Calculated properties

1. CrSi2-type TaGe2: RPBE volume per atom 16.8 A^3/atom; vs experiment: volume 15.79 Å³/atom (diffraction)
2. Sc3Al2InN6 (C2/m): MACE-MPA-0 (machine-learned potential) volume per atom 10.7 A^3/atom
3. Ga5PAs4 (R3m): PBEsol volume per atom 22.1 A^3/atom
4. Zn2Al3 (P-1): PBE volume per atom 16.2 A^3/atom
5. SnSi3 (P1): PBEsol volume per atom 20.7 A^3/atom
6. Cd4Te3Se (P-43m): PBE volume per atom 34.7 A^3/atom
7. Li (Fm-3m): LDA volume per atom 19.1 A^3/atom; vs experiment: volume 21.35 Å³/atom (diffraction)
8. NaAg3Li4S4 (P-43m): PBE volume per atom 18.5 A^3/atom
9. BaSrHfZrO6 (Pmmm): PBE volume per atom 14.7 A^3/atom
10. B4P2AsBi (Pmm2): r2SCAN volume per atom 14.0 A^3/atom
11. GeCSi6 (Cm): PET-MAD-S 1.6 (machine-learned potential) volume per atom 17.6 A^3/atom
12. Ga3AsSb2 (Imm2): PET-MAD-S 1.6 (machine-learned potential) volume per atom 26.7 A^3/atom
13. W3Re (Pm-3n): PBE volume per atom 16.0 A^3/atom
14. Sc2ZnPb (P4/mmm): PBEsol volume per atom 20.5 A^3/atom
15. FeCo2Ni (P4/mmm): SevenNet-l3i5 (machine-learned potential) volume per atom 10.3 A^3/atom
16. beta-LiAg (Pm-3m): SevenNet-0 (machine-learned potential) volume per atom 16.1 A^3/atom; vs experiment: volume 15.90 Å³/atom (diffraction)